Simulation summary

| Crystal | Space group | Case | Theory | Result | lab value |
|---|---|---|---|---|---|
| SnNiHf | F-43m, No. 216 | on the lattice of HfPdSn | GGA-PBE | effective mass of electrons 0.56 m0 | - |
| TiGeCSi | P3m1, No. 156 | - | SCAN | average DOS within approximately ±0.2 eV of the Fermi level 0.108 states/eV per atom | - |
| Mo4SSe4Te3 | Pm | - | rVV10 | cell length a 5.906 Å; unit-cell parameter b 3.427 Å; length of lattice vector c 13.63 Å; density 6.712 g cm⁻³; mean nearest-neighbour (NN) spacing 2.583 Å; ∠(a, c) of the conventional cell 91.62 degrees | - |
| Al$_{2}$PCl | P-6m2, No. 187 | - | rev-vdW-DF2 | heat of formation -0.27 eV atom⁻¹ | - |
| Co$_{4}$ZrSrGe$_{4}$ | C2/m, No. 12 | +0.75% biaxial strain in the (010) plane | SevenNet-l3i5 (machine-learned potential) | strain energy per atom 0.933 meV atom⁻¹; half-trace of the in-plane stress tensor (compression negative) 1.241 GPa | - |
| Cd$_{5}$Se$_{4}$Te | I-4m2, No. 119 | - | GGA-PBE | calculated minimum vertical band gap 0.466 eV | CdSe0.8Te0.2 (alloy, P63mc): band gap 1.56 eV (film, optical absorption) |
| NbTa$_{4}$C$_{5}$ | R-3m, No. 166 | +3% biaxial strain in the (0001) plane | SevenNet-0 (machine-learned potential) | mean atomic volume 11.6 Å^3/atom | - |
| Hf2ZrTiN4 | P2/m | -0.5% biaxial strain in the (001) plane | GGA-PBEsol | cell length a 5.418 Å; unit-cell parameter b 3.138 Å; length of lattice vector c 5.467 Å; density 10.46 g cm⁻³; mean nearest-neighbour (NN) spacing 2.208 Å; min. Ti–1NN distance 2.203 Å | - |